Computed values

Pt3Pd (Cmmm) / DFT-LDA / average volume per atom: 15 Å³ per atom
AlGa2InSb4 (P3m1, No. 156) / PET-MAD-S 1.6 (machine-learned potential) / average volume per atom: 31 Å³ per atom
wurtzite GaP / PET-OMAD-S (machine-learned potential) / average volume per atom: 20 Å³ per atom [experiment: GaP (F-43m): volume 20.24 Å³/atom (diffraction)]
Ti2HfB6 (P6/mmm, No. 191) / OFR2 / average volume per atom: 9 Å³ per atom
Al3InAsSb3 (Cm, No. 8) / HSE06 hybrid DFT / average volume per atom: 29 Å³ per atom
BiInNa2 (Cmcm, No. 63) / GGA-PBEsol / average volume per atom: 29 Å³ per atom
Sn6STe5 (P-3m1, No. 164), at 2 GPa / SG4 / average volume per atom: 28 Å³ per atom
zinc-blende MgSe (F-43m), +3% biaxial strain in the (001) plane / DFT-LDA / average volume per atom: 26 Å³ per atom
CaSiTeO6 (P-6c2), +3% uniaxial strain along [0001] / GGA-PBEsol / average volume per atom: 12 Å³ per atom
CuBS2 (I-42d, No. 122), +0.5% uniaxial strain along [110] / vdW-DF / average volume per atom: 15 Å³ per atom
PbCdF6 (R-3, No. 148), -1.5% biaxial strain in the (0001) plane / HSE06 hybrid DFT (remark: doubtful: it relaxed to a cell whose proportions differ from the given one's by over 8%) / average volume per atom: 17 Å³ per atom
CuIrScMg (F-43m, No. 216) / mBEEF / average volume per atom: 16 Å³ per atom
SrBaPH (P6_3mc, No. 186) / GGA-PBEsol / average volume per atom: 28 Å³ per atom
TiZrS6 (Pm, No. 6) / HSE06+D3(BJ) / average volume per atom: 19 Å³ per atom
PtNbHf2 (Fm-3m, No. 225) / r2SCAN meta-GGA / average volume per atom: 18 Å³ per atom
AlPdCaGe (R3m, No. 160) / GGA-PBEsol / average volume per atom: 20 Å³ per atom
Zn2AgCu (Fm-3m, No. 225) / r2SCAN meta-GGA / average volume per atom: 14 Å³ per atom
half-Heusler ZrIrAs (F-43m) / PET-OMAD-S (machine-learned potential) / average volume per atom: 19 Å³ per atom
GaNi2Y2 (Immm, No. 71) / optB86b-vdW / average volume per atom: 18 Å³ per atom
AuLuOS (Cmme, No. 67) / MACE-MPA-0+D3(BJ) (machine-learned potential) / average volume per atom: 16 Å³ per atom
Y2HfN (Immm) / r2SCAN+D3(BJ) / average volume per atom: 22 Å³ per atom
Ba3S2Se (P-3m1, No. 164) / MS-B86bl / average volume per atom: 35 Å³ per atom
Cu3Ge (Pm-3m, No. 221) / PET-MAD-S 1.6 (machine-learned potential) / average volume per atom: 12 Å³ per atom
Zr3HfSe6Te2 (P3m1, No. 156) / rVV10 / average volume per atom: 27 Å³ per atom
β-cristobalite AlPO4 (F-43m) / PBE0-1/3 / average volume per atom: 17 Å³ per atom [experiment: AlPO4 (P3221): volume 12.88 Å³/atom (298 K, diffraction)]
Al6Pd4RuCo (I4/mmm, No. 139) / BEEF-vdW / average volume per atom: 14 Å³ per atom
cubic BaF2 (Fm-3m, No. 225), -1.6% biaxial strain in the (110) plane / optB88-vdW / average volume per atom: 19 Å³ per atom [experiment: unstrained BaF2 (Fm-3m): volume 19.86 Å³/atom (diffraction)]
KCsBr2 (R-3m, No. 166) / HSE06 hybrid DFT / average volume per atom: 43 Å³ per atom
BiRb2SbO4 (C2, No. 5) / GGA-PBEsol / average volume per atom: 21 Å³ per atom
Mg2Y3Ag (P4/mmm) / r2SCAN meta-GGA / average volume per atom: 26 Å³ per atom
TeSe2 (C2, No. 5), -0.75% biaxial strain in the (010) plane / rev-vdW-DF2 / average volume per atom: 28 Å³ per atom
BaLiP (P6_3/mmc, No. 194) / MACE-MPA-0 (machine-learned potential) / average volume per atom: 26 Å³ per atom